Computed values

Calculations on TiSi2O6 in C2/c, no. 15 with HSEsol yield a volume of 11 Å³/atom.

Calculations on Ba6In7O16 in I-43d, no. 220 with r²SCAN yield a volume of 23 Å³/atom.

With r²SCAN, we obtain for neutral V_Se in Zn3Ga2Se6 in C2, no. 5 a total magnetic moment difference (cell with one vacancy minus perfect cell) of 0.00 μB.

With r²SCAN+U, we obtain for ZnMn2O4 in I41/amd a mass density of 5.24 g/cc and an energy above the convex hull of competing phases of -14 meV/atom. In the lab, it shows a density of 5.2 g/cm³ (hetaerolite).

With r²SCAN, we obtain for the (100) surface of Zr3GeO8 in I-42m a surface energy per unit area of 1.6 J m⁻².

Calculations on Zn2Sn2SbAs3 in C2, no. 5 with a fit to the RPA's screening (on r²SCAN's bands) yield a screening wave vector of 1.16 Å⁻¹.

Calculations on Mg2O(SO4) in C2/m, no. 12 with G0W0 from r²SCAN, before the exciton yield a calculated G0W0 band gap without excitonic effects of 8.32 eV.

With HSE, we obtain for HgCdSe2 in I-42d, no. 122 a calculated energy band gap of 0.7 eV.

With r²SCAN, harmonic, we obtain for Ba2CuScO4 in P4/mmm a softest optical mode frequency at the Γ point (r2SCAN, negative for an unstable mode) of 79 cm-1, a highest q = 0 phonon frequency from the analytic part of the r2SCAN dynamical matrix of 683 cm-1, a r2SCAN frequency of the softest cell-doubling mode (imaginary shown as negative) of 26 cm-1, a wavenumber of the largest imaginary mode at the r²SCAN level (written as negative, 0 if absent) of 0 cm-1, a highest frequency in the r²SCAN phonon dispersion of 745 cm-1 and an average phonon frequency (r2SCAN) of 263 cm-1.

With r²SCAN+rVV10, we obtain for InGa3N4 in Cm a volume of 12 Å³/atom.

With HSE06+D3, we obtain for BiTeCl in P63mc, no. 186 a calculated Eg^dir of 1.71 eV, a calculated band gap with SOC of 0.66 eV, a mass density of 6.61 g/cc and an energy above the convex hull of competing phases of 1 meV/atom. Experimentally, it has a band gap of 0.77 eV (an absorption edge that doping may raise slightly, at 5 K, by infrared transmission, on thin flakes) and a band gap of 0.7 eV (polar hexagonal layered, optical spectroscopy).

With r²SCAN+rVV10, we obtain for Sb2Te3 in C2/m a heat of formation of -0.1 eV atom⁻¹. In experiments on Sb2Te3 (rhombohedral, R-3m), the formation enthalpy is -56.5 kJ/mol (298 K).